DFT results

δ-zinc(II) chloride, -2.4% [010] uniaxial strain by PBEsol => energy difference ΔE with respect to the unstrained lattice 0.569 meV/atom, stress along the uniaxial loading direction (positive for tension) -0.178 GPa
K2AuCuO4 [Amm2] by LDA+U (remark: doubtful: it relaxed to a cell whose proportions differ from the given one's by over 8%) => lowest zone-centre optic mode frequency (negative when imaginary) 76.09 cm⁻¹
Cu2PbSnS5 [P3m1] by rSCAN => N(E) within ~0.2 eV of E_F 0.683 states/eV per atom
RbKNb2O6 [P4/mmm], +0.8% uniaxial strain along [001] by SevenNet-l3i5 (machine-learned potential) => energy difference ΔE with respect to the unstrained lattice 0.914 meV/atom, stress along the uniaxial loading direction (positive for tension) 2.670 GPa
LiTaO3 (lithium metatantalate) [Cmcm] by PBEsol => mean atomic volume 14 Å³ per atom; vs measured: LiTaO3 (R3c): volume 10.57 Å³/atom (293 K, diffraction)
velikite (Cu2HgSnS4) by SevenNet-l3i5 (machine-learned potential) => mean atomic volume 22 Å³ per atom
Pb2TiNbO6 [P4/mmm] by PBEsol => ΔE_f -2.3 eV/atom
WMoGe2Si2 [P4mm] by PBE => ΔE_f -0.2 eV/atom
Zr2FeBiTe2 [P-4m2], biaxially strained by -3% in the (001) plane by PBEsol => mean atomic volume 21 Å³ per atom
SiGe3 [P3m1] by SCAN (remark: doubtful: it includes the strain energy of another functional's geometry) => ΔE_f 0.0 eV/atom
rock-salt LaSb [Fm-3m], +0.5% biaxial strain in the (001) plane by PBE (remark: doubtful) => N(E) within ~0.2 eV of E_F 0.134 states/eV per atom
TaVC2 [P4/mmm], in the TaNbC2 lattice by PBE => c13 94.18 GPa, c33 418.2 GPa, c44 155.4 GPa